Compound & Symmetry & Functional & Remark & V/N [Å3/atom] & observed \\
\hline
L12 ZrRh3 & Pm-3m & r²SCAN & - & 15.2 & volume = 15.06 Å³/atom (diffraction) \\
LaPt & Cmcm & GGA-PBE & - & 25.6 & - \\
A15 triniobium aluminide & - & HSE & - & 17.2 & - \\
xenotime terbium orthophosphate & - & vdW-DF2 & - & 12.8 & volume = 12.13 Å³/atom (diffraction) \\
cristobalite-like boron phosphate & - & LDA & - & 10.3 & volume = 10.38 Å³/atom (diffraction) \\
thallium gallium telluride (TlGaTe2) & #140 & rev-vdW-DF2 & - & 30.9 & volume = 30.48 Å³/atom (diffraction) \\
aluminium iodide (AlI3) & #14 & BLYP & it relaxed far from the starting structure & 205.3 & volume = 41.17 Å³/atom (diffraction) \\
Cs3Nb2AsSe11 & #9 & r²SCAN & - & 33.1 & volume = 31.08 Å³/atom (diffraction) \\
tetragonal Nb5Ge3 & - & rev-vdW-DF2 & - & 16.6 & - \\
CdMoTeO6 & P-421m & HSEsol & - & 13.7 & volume = 14.07 Å³/atom (293 K, diffraction) \\
caesium arsenide (Cs3As) & #185 & GGA-PBE & - & 50.4 & volume = 46.77 Å³/atom (293 K, diffraction) \\
SnP2S6 & #146 & r²SCAN & - & 24.0 & - \\
YCd4O(BO3)3 & #8 & HSE & - & 11.9 & volume = 11.94 Å³/atom (293 K, diffraction) \\
Aurivillius-phase strontium bismuth niobate & #36 & HSE & - & 14.0 & volume = 13.53 Å³/atom (diffraction) \\
Na2SrGeS4 & #161 & RPBE & - & 25.5 & volume = 23.15 Å³/atom (296 K, diffraction) \\
B1 calcium sulphide & - & HSE & - & 23.1 & volume = 23.03 Å³/atom (diffraction) \\